DFT results

As measured, La1 Pt1 (Cmcm) has a = 3.974, b = 11.037, c = 4.558 Å (on the paper's own axes).
Q: What does AM05 give for La1 Pt1 in Cmcm?
A: The lattice constant a is 3.934 Å, the lattice constant b is 10.974 Å and the lattice constant c is 4.506 Å.